Computed values

Measurements on GeS (Pnma) find a band gap of 1.6 eV (nanostructure, 60 layers, absorption edge). When a two-dimensional crystal of alpha-germanium monosulfide (4-layer stack) is calculated with HSE06@PBE, the calculated band gap is 1.89 eV.